DFT results

Within revPBE, fcc Cu is found to have a C44 of 73.50 GPa, a polycrystalline Poisson's ratio ν (Hill average) of 0.334, a longitudinal wave speed c_L in a polycrystal of 4.715 km/s, a polycrystalline transverse sound velocity of 2.356 km/s and a Debye characteristic temperature from elastic data of 340.8 K. Measurements on it find a C44 of 75.4 GPa (fcc), a Poisson's ratio of 0.35 (fcc, 293 K), a longitudinal speed of sound of 4.62 km/s (ultrasonic), a transverse speed of sound of 2.27 km/s (298 K) and a Debye temperature of 315 K (3-layer polytype, calorimetric, Debye curve matched to heat capacity at half of 3R).
Within MACE-MPA-0 (machine-learned potential), Ga2LuAlO6 (R3) is found to have a C44 of 72.78 GPa, a polycrystalline Poisson's ratio ν (Hill average) of 0.310, a longitudinal wave speed c_L in a polycrystal of 6.329 km/s, a polycrystalline transverse sound velocity of 3.322 km/s and a Debye characteristic temperature from elastic data of 506.4 K.
Within PET-MAD-S 1.6 (machine-learned potential), YPd2Si2 (I4/mmm) (in the YNi2Si2 lattice) is found to have a C44 of 119.4 GPa, a polycrystalline Poisson's ratio ν (Hill average) of 0.335, a longitudinal wave speed c_L in a polycrystal of 6.513 km/s, a polycrystalline transverse sound velocity of 3.243 km/s and a Debye characteristic temperature from elastic data of 441.4 K.
Bi3Te2Se (P3m1) was studied in GFN1-xTB (tight binding), where its C44 equals 31.76 GPa.
ScAl2Sb3 (P-6m2) was studied in PET-OMAD-S (machine-learned potential), where its C44 equals 26.53 GPa.
La2PtZnGe2 (P-6m2) was studied in PET-OMAD-S (machine-learned potential), where its C44 equals 38.56 GPa.
GeBi2Sb2Te7 (P-3m1) was studied in LDA, where its C44 equals 40.69 GPa.
HfWN2 (P-3m1) was studied in MACE-MPA-0 (machine-learned potential), where its C44 equals 120.9 GPa, its polycrystalline Poisson's ratio ν (Hill average) equals 0.312, its longitudinal wave speed c_L in a polycrystal equals 5.211 km/s, its polycrystalline transverse sound velocity equals 2.722 km/s and its Debye characteristic temperature from elastic data equals 407.1 K.
L12 LuGa3 was studied in r²SCAN, where its C44 equals 44.78 GPa, its polycrystalline Poisson's ratio ν (Hill average) equals 0.259, its longitudinal wave speed c_L in a polycrystal equals 3.983 km/s, its polycrystalline transverse sound velocity equals 2.273 km/s and its Debye characteristic temperature from elastic data equals 286.9 K. Experiment gives it a Debye temperature of 187 K (single crystal, Grüneisen-Bloch fit to resistivity).
Within PBEsol+D3, trigonal Te (remark: doubtful) is found to have a C44 of 61.29 GPa, a polycrystalline Poisson's ratio ν (Hill average) of 0.238, a longitudinal wave speed c_L in a polycrystal of 3.632 km/s, a polycrystalline transverse sound velocity of 2.128 km/s and a Debye characteristic temperature from elastic data of 222.1 K. In experiments on it, the C44 is 30.94 GPa (trigonal, single crystal, 298 K), the Poisson's ratio is 0.33 (hexagonal), the longitudinal speed of sound is 2610 m/s (hexagonal, 293 K), the transverse speed of sound is 1.41 km/s (polycrystal, 98% dense, ultrasonic pulse-echo) and the Debye temperature is 153 K (low temperature limit).
Within rev-vdW-DF2, BP (P63/mmc) is found to have a C44 of 7.78 GPa and a polycrystalline Poisson's ratio ν (Hill average) of 0.227. Experiment gives BP (F-43m) a Poisson's ratio of 0.19.
wurtzite InSb (P6_3mc) was studied in PBE, where its C44 equals 15.65 GPa, its polycrystalline Poisson's ratio ν (Hill average) equals 0.282, its theoretical Vickers hardness (H_v, empirical model) equals 2.842 GPa, its longitudinal wave speed c_L in a polycrystal equals 3.409 km/s, its polycrystalline transverse sound velocity equals 1.879 km/s and its Debye characteristic temperature from elastic data equals 187.4 K. Experiment gives InSb (F-43m) a longitudinal speed of sound of 3.4 km/s, a transverse speed of sound of 1.91 km/s (293 K) and a Debye temperature of 202 K. Experiment gives InSb (sphalerite, F-43m) a Poisson's ratio of 0.27. Experiment gives InSb (zinc blende, F-43m) a microindentation hardness of 225 kgf/mm² (20 g load, PMT-3 microhardness tester).
In4Te2SeS (P3m1) was studied in PBE+D3(BJ), where its C44 equals 10.17 GPa and its polycrystalline Poisson's ratio ν (Hill average) equals 0.283.
CdCo2O3 (I-4m2) was studied in PET-OMat-S (machine-learned potential) (remark: not the ground state), where its C44 equals 39.31 GPa.
Within LDA, rock-salt TiN (Fm-3m) is found to have a C44 of 176.5 GPa, a polycrystalline Poisson's ratio ν (Hill average) of 0.230, a longitudinal wave speed c_L in a polycrystal of 10.36 km/s, a polycrystalline transverse sound velocity of 6.137 km/s and a Debye characteristic temperature from elastic data of 968.9 K. Experimentally, TiN (Fm-3m) has a C44 of 163 GPa (cubic), a Poisson's ratio of 0.23 (298 K), a longitudinal speed of sound of 9.4 km/s (Brillouin scattering), a transverse speed of sound of 5.72 km/s (Brillouin scattering) and a Debye temperature of 650 K.
Ti2Ni2InP (R3m) (in the Ti2Ni2AlP lattice) was studied in PET-OMat-S+D3(BJ) (machine-learned potential), where its C44 equals 86.19 GPa.